First-principles data

r2SCAN predicts that monoclinic FeP4Ru [P2/m] has an a of 5.023 Å, a b of 2.820 Å, a c lattice constant of 5.771 Å, a mass per unit volume of 5.704 g cm⁻³, an average nearest-neighbor distance ⟨d_NN⟩ of 2.261 Å and a lattice angle β of the conventional cell of 90.04 °. r2SCAN predicts that orthorhombic I5In4Tl [Immm] has an a of 4.943 Å, a b of 6.989 Å and a c lattice constant of 24.71 Å. r2SCAN gives a Na dopant on a Zr site (Na_Zr) in tetragonal Pd2PtZr [P4/mmm] (1 in 8) an a of 3.987 Å, a c lattice constant of 4.028 Å, an average distance from the impurity site to the 12 nearest atoms of 2.856 Å and a change in average atomic volume of -0.371 %. HSE06 predicts that Cd3Hg4STe6 [Cm] has an a of 15.18 Å, a b of 4.583 Å, a c lattice constant of 13.68 Å, a mass per unit volume of 6.795 g cm⁻³, an average nearest-neighbor distance ⟨d_NN⟩ of 2.762 Å and a lattice angle β of the conventional cell of 95.65 °. PBEsol predicts that a (100) film of AsO5Ta (about 10 Å thick (on the ordered crystal's own axes)) has an a of 3.945 Å, a b of 6.645 Å, an average nearest-neighbor distance ⟨d_NN⟩ of 1.738 Å and a height difference Δz between the highest and lowest atoms of 9.626 Å. r2SCAN gives an Al dopant on a Cd site (Al_Cd) in orthorhombic CdO6PdPt2 [Cmmm] (1 in 4) an a of 7.125 Å, a b of 10.08 Å, a c lattice constant of 3.213 Å, an average distance from the impurity site to the 8 nearest atoms of 2.207 Å and a change in average atomic volume of -1.303 %. r2SCAN gives an O dopant on a F site (O_F) in trigonal F6NbRb2 [P-3m1] (8.33% O) an a of 6.065 Å, a c lattice constant of 4.739 Å, an average nearest-neighbor distance at the doped site of 1.755 Å and a change in average atomic volume of 0.764 %. r2SCAN predicts that Sc3SeTe2 [C2/m] has an a of 7.007 Å, a b of 12.38 Å, a c lattice constant of 4.072 Å, a mass per unit volume of 5.416 g cm⁻³, an average nearest-neighbor distance ⟨d_NN⟩ of 2.766 Å and a mean bond length at the Te site for 6-fold coordination of 2.982 Å. r²SCAN+rVV10 gives a Ti dopant on a Ge site (Ti_Ge) in hexagonal Bi2Ge3O9 [P63/m] (1 in 6) an a of 6.992 Å, a c lattice constant of 9.864 Å, an average distance from the impurity site to the 4 nearest atoms of 1.806 Å and a change in average atomic volume of 1.468 %. r²SCAN+rVV10 predicts that an In dopant on a Sn site (In_Sn) in rhombohedral Bi2GeSnTe5 [R3m] (1 in 4) has an a of 4.310 Å, a c lattice constant of 54.80 Å, an average distance from the impurity site to the 3 nearest atoms of 2.985 Å and a change in average atomic volume of -0.910 %. r2SCAN gives a sheet of Mo2NbSSe5 an a of 3.367 Å, a b of 17.47 Å and a height difference Δz between the highest and lowest atoms of 3.377 Å. r²SCAN+rVV10 predicts that monoclinic HfTe3 (hafnium tritelluride) [P21/m] has an a of 5.898 Å, a b of 3.899 Å and a c lattice constant of 10.18 Å. Experiment gives it a = 5.88, b = 3.9, c = 10.063 Å (monoclinic ZrSe3-type, 295 K, powder XRD, on the paper's own axes). HSE06 predicts that Mg7ReP4N12 [P1] (close pair) has an a of 7.320 Å, a b of 7.393 Å, a c lattice constant of 9.761 Å and a shortest Re···Re pair distance d_min of 2.368 Å. r2SCAN predicts that an Au dopant on a Pt site (Au_Pt) in hexagonal BaCuPt [P-6m2] (1 in 8) has an a of 4.378 Å, a c lattice constant of 4.501 Å, an average distance from the impurity site to the 3 nearest atoms of 2.594 Å and a change in average atomic volume of 0.990 %. r2SCAN predicts that trigonal Cu2GeS4Sr [P3221] has an a of 6.139 Å and a c lattice constant of 15.21 Å. r2SCAN predicts that a Lu dopant on a Ti site (Lu_Ti) in geikielite (magnesium titanium trioxide) [R-3] (1 in 8) has an a of 5.102 Å, a c lattice constant of 13.93 Å, an average distance from the impurity site to the 6 nearest atoms of 2.159 Å and a change in average atomic volume of 2.307 %.